Simulation summary

Crystal  Space group  Case  Functional  Remark  Result  experiment
ordered Sc$_{0.25}$Ga$_{0.5}$Al$_{0.25}$N  Pm, no. 6  -  r²SCAN  -  lattice constant a 5.208 Å; lattice constant b 3.244 Å; lattice constant c 5.637 Å; density 4.662 g/cm³; mean distance to the nearest neighbour 1.932 Å; β of the conventional cell 90.40 °  -
AsCaCu$_4$Sb  Cmmm, no. 65  under 6 GPa  r²SCAN  -  lattice constant a 10.42 Å; lattice constant b 10.72 Å; lattice constant c 3.983 Å; density 7.333 g/cm³; mean distance to the nearest neighbour 2.534 Å; shortest distance from Cu to its first shell of neighbours 2.409 Å  -
B$_4$Cr$_3$W  Pc, no. 7  -  r²SCAN  -  lattice constant a 4.200 Å; lattice constant b 4.200 Å; lattice constant c 8.277 Å; density 9.008 g/cm³; mean distance to the nearest neighbour 1.989 Å; β of the conventional cell 104.7 °  -
NSiZr$_3$  Cmcm, no. 63  -  r²SCAN  -  lattice constant a 3.464 Å; lattice constant b 11.15 Å; lattice constant c 8.604 Å; density 6.314 g/cm³; mean distance to the nearest neighbour 2.367 Å  -
Mo$_3$Ni$_2$O$_8$  P6$_3$mc, no. 186  -1% uniaxial strain parallel to [0001]  r²SCAN  doubtful: a label or description may not fit the structure that was computed  lattice constant a 5.768 Å; lattice constant c 10.02 Å; density 6.135 g/cm³; mean distance to the nearest neighbour 1.953 Å; shortest distance from Mo to its first shell of neighbours 1.998 Å; longest distance from Mo to its first shell of neighbours 2.070 Å  unstrained Mo3Ni2O8 (P63mc): a = 5.757, c = 9.88 Å (300 K, powder diffraction)
Ag$_2$CaS$_4$Si  Pmn2$_1$, no. 31  under biaxial strain of -1.5% in the (001) plane  r²SCAN  -  lattice constant a 8.397 Å; lattice constant b 6.627 Å; lattice constant c 6.595 Å; density 3.729 g/cm³; mean distance to the nearest neighbour 2.296 Å; shortest distance from S to its first shell of neighbours 2.120 Å  -
O$_{12}$Sn$_3$SrTi$_4$  Amm2, no. 38  -1.5% uniaxial strain parallel to [010]  r²SCAN  -  lattice constant a 7.663 Å; lattice constant b 7.479 Å; lattice constant c 9.321 Å; density 5.143 g/cm³; mean distance to the nearest neighbour 1.956 Å; shortest distance from Sn to its first shell of neighbours 2.261 Å  -
OPRuY  P4/nmm, no. 129  -  r²SCAN  -  lattice constant a 3.964 Å; lattice constant c 7.934 Å; density 6.311 g/cm³; mean distance to the nearest neighbour 2.278 Å; shortest distance from Ru to its first shell of neighbours 2.308 Å; longest distance from Ru to its first shell of neighbours 2.308 Å  -
Nb$_2$O$_6$Sc  P2$_1$, no. 4  +1% uniaxial strain parallel to [100]  r²SCAN  -  lattice constant a 5.779 Å; lattice constant b 4.730 Å; lattice constant c 7.887 Å; density 5.050 g/cm³; mean distance to the nearest neighbour 1.989 Å; shortest distance from Nb to its first shell of neighbours 1.929 Å  -
C$_5$H$_4$F$_2$OS$_2$  C2/c, no. 15  under biaxial strain of +1.5% in the (100) plane  HSE06+D3  -  lattice constant a 13.78 Å; lattice constant b 7.914 Å; lattice constant c 7.430 Å; density 1.599 g/cm³; mean distance to the nearest neighbour 1.281 Å; shortest distance from H to its first shell of neighbours 1.087 Å  -
Pd$_4$PtSe  C2/m, no. 12  -  r²SCAN  -  lattice constant a 9.215 Å; lattice constant b 4.381 Å; lattice constant c 5.437 Å; density 12.58 g/cm³; mean distance to the nearest neighbour 2.563 Å; β of the conventional cell 122.7 °  -
HfMoS$_6$Zr  P312, no. 149  -  r2SCAN+D3(BJ)  doubtful: the cells may be in different spin or electronic states, so their differences needn't come from the stated change  lattice constant a 6.053 Å; density 5.029 g/cm³; mean distance to the nearest neighbour 2.466 Å  -
HgNa$_2$S$_2$SnTe$_2$  Fmm2, no. 42  +1.5% uniaxial strain parallel to [001]  HSE  -  lattice constant a 8.332 Å; lattice constant b 8.935 Å; lattice constant c 14.03 Å; density 4.352 g/cm³; mean distance to the nearest neighbour 2.615 Å; shortest distance from Na to its first shell of neighbours 2.745 Å  -
BeF$_4$Na$_2$  I$\bar{4}$2m, no. 121  -  r²SCAN  doubtful  lattice constant a 5.460 Å; lattice constant c 5.623 Å; mean distance from the Na site to its 12 nearest neighbours 2.598 Å  -
Al$_6$ScY$_2$Zn$_6$  Fmmm, no. 69  -2.4% uniaxial strain parallel to [001]  r²SCAN  -  lattice constant a 5.699 Å; lattice constant b 11.08 Å; lattice constant c 16.66 Å; density 4.907 g/cm³; mean distance to the nearest neighbour 2.563 Å; shortest distance from Y to its first shell of neighbours 3.018 Å  -
rock-salt HgO  Fm-3m  at 16 GPa  r²SCAN  -  lattice constant a 4.726 Å; density 13.63 g/cm³; mean distance to the nearest neighbour 2.363 Å; shortest distance from Hg to its first shell of neighbours 2.363 Å; longest distance from Hg to its first shell of neighbours 2.363 Å; change in volume -8.923 %  HgO (montroydite, Pnma) at ambient pressure: density = 11.1 g/cm³
AuPd$_3$Ta$_4$  Pm, no. 6  under biaxial strain of -0.5% in the (100) plane  r²SCAN  -  lattice constant a 5.367 Å; lattice constant b 4.578 Å; lattice constant c 5.444 Å; density 15.41 g/cm³; mean distance to the nearest neighbour 2.666 Å; shortest distance from Au to its first shell of neighbours 2.711 Å  -
ordered Ba$_{0.2}$Ca$_{0.8}$Te$_{0.6}$Se$_{0.4}$  Cm, no. 8  under biaxial strain of -1.2% in the (010) plane  HSE  -  lattice constant a 14.74 Å; lattice constant b 4.506 Å; lattice constant c 10.89 Å; density 4.419 g/cm³; mean distance to the nearest neighbour 3.072 Å; shortest distance from Se to its first shell of neighbours 3.001 Å  -
Cu$_4$S$_4$Zr  I$\bar{4}$2m, no. 121  -  r²SCAN  -  lattice constant a 5.547 Å; lattice constant c 10.74 Å; density 4.759 g/cm³; mean distance to the nearest neighbour 2.324 Å  -
Hf$_2$La$_2$O$_5$Se$_2$  I4/mmm, no. 139  -  r²SCAN  -  lattice constant a 4.051 Å; lattice constant c 24.73 Å; density 7.142 g/cm³; mean distance to the nearest neighbour 2.306 Å  -
Sn4S5Te3  P3m1  -2% uniaxial strain along [1-100]  r2SCAN+D3(BJ)  -  lattice constant a 3.771 Å; lattice constant c 25.08 Å; density 5.394 g/cm³; mean distance to the nearest neighbour 2.682 Å; shortest distance from Sn to its first shell of neighbours 2.579 Å; longest distance from Sn to its first shell of neighbours 2.895 Å  -
NiPt$_5$Zn$_4$  P4/mmm, no. 123  -  GGA-PBEsol  -  lattice constant a 2.802 Å; lattice constant c 17.52 Å; density 15.64 g/cm³; mean distance to the nearest neighbour 2.636 Å  -
ordered TiTaSe$_{3.5}$Te$_{0.5}$  Pm, no. 6  -  r2SCAN+D3(BJ)  -  lattice constant a 6.128 Å; lattice constant b 3.527 Å; lattice constant c 12.58 Å; density 6.951 g/cm³; mean distance to the nearest neighbour 2.580 Å; β of the conventional cell 90.07 °  -
C$_5$H$_4$N$_2$Se$_2$  P2$_1$/m, no. 11  under biaxial strain of +2% in the (010) plane  r2SCAN+D3(BJ)  -  lattice constant a 6.944 Å; lattice constant b 5.581 Å; lattice constant c 8.365 Å; density 2.626 g/cm³; mean distance to the nearest neighbour 1.260 Å; shortest distance from H to its first shell of neighbours 1.024 Å  -